PBEsol run on Ta2Ni2AlIn (P-4m2) finished: lowest ω_opt(Γ) (< 0 if imaginary) = 94.84 cm-1
HSE06 run on Ta3In2Te6 (R32) finished: computed bandgap energy = 0.00 eV
GW (G0W0@PBE) run on wurtzite LiBr (P63mc) finished: computed bandgap energy = 7.35 eV; vs measured: LiBr (Fm-3m): optical gap 7.2 eV (lowest absorption peak)
r2SCAN run on B19 MoRh finished: atomic volume = 14.5 Å^3/atom
r2SCAN run on Hg2Zn3S4Se (I-4m2, No. 119) finished: ΔH_f = -0.62 eV/atom
AM05 run on HfSiO4 (F-43m), -1.2% uniaxial strain along [110] finished: atomic volume = 23.1 Å^3/atom; vs measured: unstrained HfSiO4 (I41/amd): volume 10.73 Å³/atom (diffraction)
LDA run on K3RhClF5 (Cm, No. 8) (remark: doubtful: it includes the strain energy of another functional's geometry) finished: ΔH_f = -2.32 eV/atom
PBEsol run on LiSr2AgO4 (P4/mmm, No. 123) finished: lowest ω_opt(Γ) (< 0 if imaginary) = 98.93 cm-1
PBEsol run on W3MoCu2Al10 (P4/mmm, No. 123), -1% biaxial strain in the (001) plane finished: atomic volume = 14.2 Å^3/atom
MACE-MPA-0 (machine-learned potential) run on ZrV3O6 (R-3, No. 148) finished: lowest ω_opt(Γ) (< 0 if imaginary) = 99.95 cm-1
r2SCAN run on Ti4GaC2S (P-6m2, No. 187) finished: ΔH_f = -1.17 eV/atom
HSE06 run on PdNiPtSi2 (Pmc21, No. 26), +2.4% biaxial strain in the (100) plane finished: computed bandgap energy = 0.00 eV
r2SCAN run on Hf5Pd (Cmmm, No. 65), +1% uniaxial strain along [100] finished: density of states N(E) averaged over approximately E_F ± 0.2 eV = 1.137 states/eV per atom, strain energy per atom = 0.981 meV atom⁻¹, uniaxial normal stress (compression negative) = 1.371 GPa
LDA run on Al2GaSb2As (I4mm, No. 107) (remark: doubtful: it includes the strain energy of another functional's geometry) finished: ΔH_f = -0.02 eV/atom
HLE17 run on SrPb2SnTe3S (Pm, No. 6) (remark: doubtful) finished: harmonic mean of the directional hole effective masses = 0.217 mₑ
PBEsol run on Y2TiFe3Ge4 (C222, No. 21) finished: ΔH_f = -0.56 eV/atom
PBEsol run on SrZrSb (I4/mmm) finished: ΔH_f = -0.73 eV/atom
MACE-MPA-0 (machine-learned potential) run on Nb3Au (Pm-3n, No. 223), +3% biaxial strain in the (111) plane, other dimensions held finished: strain energy per atom = 31.08 meV atom⁻¹, mean biaxial stress (tension positive) = 8.657 GPa
PBEsol+DMFT run on HfZr3Mo2Si4 (Amm2, No. 38), -2% biaxial strain in the (001) plane finished: computed bandgap energy = 0.00 eV
mBEEF run on Yb2PdPtSb2 (P-4m2) finished: ΔH_f = -1.10 eV/atom
r²SCAN+rVV10 run on Sn2ZrSSe5 (P3m1, No. 156) finished: m_e* = 0.44 mₑ
PBEsol run on InAl4As4Sb (I-4m2, No. 119), +0.8% biaxial strain in the (001) plane finished: m_e* = 0.09 mₑ
PET-OMat-S (machine-learned potential) run on TiCoPtAl (F-43m, No. 216) finished: lowest ω_opt(Γ) (< 0 if imaginary) = 140.3 cm-1
r2SCAN run on Chevrel-phase Mo3Te4 finished: atomic volume = 26.4 Å^3/atom; vs measured: volume 24.94 Å³/atom (293 K, diffraction)